According to GGA-PBEsol, monoclinic WCs$_2$O$_2$S$_2$ (space group No. 15) has an effective mass of electrons of 1.49 mₑ.
At the rVV10 level, monoclinic C$_4$O$_6$ (space group No. 14) (pressure: 2 GPa) shows a softest optical mode frequency at q = 0 (negative if unstable) of -135.9 cm⁻¹.
According to r²SCAN, BaSrAg2P2 (space group P-3m1) has a volume per atom of 24.7 Å^3/atom.
At the DD-PBE0 level, orthorhombic GaO (space group No. 71) ((001) in-plane biaxial strain of +4.5%) shows a calculated lowest direct bandgap of 2.647 eV.
At the GGA-PBEsol level, PtNiGe2Si2 (space group R-3m) shows a bulk modulus B$_0$ of 143 GPa.
According to HSE, tetragonal ZnCoFe$_2$ (space group No. 99) has a formation enthalpy of -0.07 eV atom⁻¹.
At the r²SCAN level, InScZnLi2Se4S (space group Cm) shows an effective mass of electrons of 0.45 mₑ.
At the DFT-LDA level, Sn4SSe2Te (space group C2/m) shows a calculated VBM–CBM gap of 0.00 eV.
According to HSE, monoclinic ordered In$_{0.25}$Al$_{0.75}$As$_{0.75}$P$_{0.25}$ (space group No. 6) has a formation enthalpy of -0.55 eV atom⁻¹.
According to r²SCAN, trigonal In$_4$N$_3$As (space group No. 156) (-1.2% uniaxial deformation along [0001]) (remark: doubtful: the k-mesh, or the interpolation on it, may be too coarse; without LO-TO splitting) has a highest-frequency Γ mode without LO–TO splitting of 542 cm⁻¹.
At the GGA-PBEsol level, Mg3S2Se (space group Immm) shows a bulk modulus B$_0$ of 74 GPa.
At the HSE06+D3(BJ) level, trigonal ordered In$_{0.125}$Ga$_{0.875}$Se$_{0.75}$S$_{0.25}$ (space group No. 156) (pressure: 0.5 GPa) shows a calculated lowest direct bandgap of 1.793 eV.
At the WC level, tetragonal ordered CdS$_{0.5}$Se$_{0.5}$ (space group No. 141) (pressure: 2 GPa) shows a density of states within about 0.2 eV of the Fermi energy of 0.212 states/eV per atom.
At the r²SCAN level, Rb2ZnH4 (space group I4/mmm) shows a calculated lowest direct bandgap of 2.599 eV.
According to MS-B86bl, orthorhombic ordered In$_{0.25}$Ga$_{0.75}$P$_{0.75}$As$_{0.25}$ (space group No. 38) (ε = +1% along [001], all other strain components zero) has a σ$_{uniaxial}$ (tensile > 0) of 1.398 GPa.
According to HSE, ZrCuAl (space group P-6m2) has a formation enthalpy of -0.42 eV atom⁻¹.
According to optPBE-vdW, ScCuSe2 (space group R-3m) (remark: without LO-TO splitting) has a highest-frequency Γ mode without LO–TO splitting of 306 cm⁻¹.
At the SevenNet-l3i5+D3(BJ) (machine-learned potential) level, orthorhombic LiSb$_3$O$_4$Br$_2$ (space group No. 38) (remark: without LO-TO splitting) shows a highest-frequency Γ mode without LO–TO splitting of 529 cm⁻¹.
At the r²SCAN level, Cr3Si-type PtNb$_3$ shows a volume per atom of 17.3 Å^3/atom. In the lab, it shows a volume of 16.96 Å³/atom (diffraction).
At the GGA-PBEsol level, trigonal ZnMg$_5$S$_2$Te$_4$ (space group No. 156) ((0001) in-plane biaxial strain of +2.4%) (remark: without LO-TO splitting) shows a highest-frequency Γ mode without LO–TO splitting of 361 cm⁻¹.
According to PET-OMat-S (machine-learned potential), ScGaAl2N4 (space group Cmmm) has a volume per atom of 9.6 Å^3/atom.
According to HSE, tetragonal ZnCu$_2$Cl$_4$ (space group No. 111) (remark: without LO-TO splitting) has a highest-frequency Γ mode without LO–TO splitting of 277 cm⁻¹.
According to GGA-PBEsol, K3PS3 (space group R3m) has a formation enthalpy of -0.96 eV atom⁻¹.
At the r²SCAN level, RbK2InCl4 (space group P2/m) (+1.5% biaxial strain in the (001) plane, other dimensions held) shows a mean NN distance of 3.200 Å, a shortest In–neighbor distance in the first coordination shell of 3.252 Å and a largest In–ligand distance in the first coordination shell of 3.265 Å.